DFT results

| compound | space group | system | functional | remark | result | measured |
|---|---|---|---|---|---|---|
| Li2PtH4 | I4/mmm, #139 | neutral V_{Pt} center, 28-atom cell, from the pure elements | DFT-r2SCAN | - | defect formation energy 3.0 eV | - |
| CoNi(11-20) slab | P-6m2, #187 | 7.3 Å film | PET-OMat-S (machine-learned potential) | - | surface energy 2.5 J/m2 | - |
| β′-CuZn | - | - | DFT-PBEsol | - | lattice constant a 2.906 Å; density 8.722 g/cm³; mean distance to the nearest neighbour 2.517 Å; shortest distance between two atoms 2.517 Å | a = 2.945 Å (CsCl type), density = 8.32 g/cm³ (zhanghengite, calculated from X-ray cell) |
| CoNiSi4 | P4/mmm | - | DFT-PBEsol | - | volume 13 Å³/atom | - |
| L10 NiPt | - | - | WC | - | density of states within about 0.2 eV of the Fermi level 1.480 states/eV per atom; mean Fermi velocity 3.296 10⁵ m/s; spin polarisation near the Fermi level -50.15 %; largest spin moment on one atom 0.703 μB | Ni0.5Pt0.5 (alloy, Fm-3m): ordered moment = 0.28 μB (for Ni, magnetic diffuse neutron scattering) |
| InGaAlAs3 | Pm, #6 | - | DFT-PBEsol | - | energy of formation -0.3 eV/atom | - |
| TiRuNiAl(110) slab | P4mm, #99 | 4.3 Å film | DFT-PBEsol | - | mean distance to the nearest neighbour 2.441 Å; distance between the film's outermost nuclei 2.393 Å; shortest distance between two atoms 2.439 Å | - |
| Sr4BiSb(100) slab | I4mm, #107 | 5.0 Å film | DFT-PBEsol | - | mean distance to the nearest neighbour 3.280 Å; distance between the film's outermost nuclei 4.431 Å; shortest distance between two atoms 3.218 Å | - |
| cesium triiodide (CsI3) | Pnma, #62 | - | optB88-vdW | - | volume 48 Å³/atom | volume = 47.45 Å³/atom (diffraction) |
| ordered In0.5Al0.5N | Pmn2_1, #31 | neutral H_{i} center, 32-atom cell | RPBE | - | computed widest gap near the Fermi level 1.181 eV; computed gap between filled and empty levels 0.000 eV | In0.5Al0.5N (alloy, wurtzite, P63mc): optical gap = 2.56 eV (film, sputtered on sapphire, degenerate n-type 10^20-10^21 cm-3, Burstein-Moss shifted) |
| ThTc2Si2 | I4/mmm | Sn substituting for Si, under +1.6% of biaxial strain in the (001) plane (on the ordered crystal's own axes), 1 in 10 | AM05 | - | density of states within about 0.4 eV of the Fermi level 0.889 states/eV per atom | - |
| GaAlO3(11-20) slab | R3c, #161 | 7.3 Å film | PBE+D3(BJ) | - | electron affinity 4.9 eV | - |
| TiVO4(100) slab | Cmmm, #65 | 6.4 Å film | DFT-PBE | doubtful: it includes the strain energy of another functional's geometry | surface energy 0.2 J/m2 | - |
| AlIn | P4/mmm | (101) surface, 12.9 Å film | DFT-PBE | - | work function 3.9 eV | - |
| rock salt rubidium chloride(001) slab | - | 6.5 Å film | r2SCAN+D3(BJ) | - | electron affinity 0.8 eV | RbCl (Fm-3m): electron affinity = 0.5 eV (film, photoelectric yield with synchrotron radiation) |
| SrPdPt4 | P-6m2, #187 | - | MACE-MPA-0 (machine-learned potential) | - | shear modulus (Hill average) 58.82 GPa; Young's modulus (Hill average) 155.9 GPa; highest zone-centre vibration of the computed cell 188.7 cm⁻¹; energy of mixing from SrPt5 and SrPd5 in the P6/mmm structure -14.92 meV/atom; Poisson's ratio (Hill average) 0.325; longitudinal speed of sound in a polycrystal 4.005 km/s | - |
| Rb2NiTe2(010) slab | Immm, #71 | 16.3 Å film | DFT-PBE | - | ionization energy 3.6 eV | - |
| MgZn4O5 | Imm2 | Fe substituting for Zn (site 2 of 2), 25% Fe | DFT-PBE | doubtful: the moment doesn't fit the electron count, so bands are partly filled on this k-mesh | computed gap between filled and empty levels 0.000 eV | - |
| bismuth scandate (BiScO3) | R3c, #161 | - | optB86b-vdW | - | volume 14 Å³/atom | BiScO3 (C2): volume = 13.73 Å³/atom (diffraction) |
| CuFe(11-20) slab | R-3m, #166 | 7.4 Å film | DFT-PBEsol | - | surface energy 2.3 J/m2 | - |
| Ti3CN2 | P-3m1 | Hf substituting for Ti (next to 6 N), 1 in 12 | DFT-r2SCAN | - | density of states within about 0.4 eV of the Fermi level 0.356 states/eV per atom | - |
| Ge3C | P3m1, #156 | - | revPBE+D3(BJ) | - | density of states within about 0.2 eV of the Fermi level 0.190 states/eV per atom | - |
| ordered Zr0.5Ti0.5N | R-3m, #166 | O_{N} center (next to 3 Ti and 3 Zr), 1 in 16 | DFT-PBE | - | density of states within about 0.4 eV of the Fermi level 0.382 states/eV per atom | - |
| ordered Hf0.5Zr0.5GeO4 | I-4, #82 | - | MACE-MPA-0 (machine-learned potential) | - | volume 11 Å³/atom | - |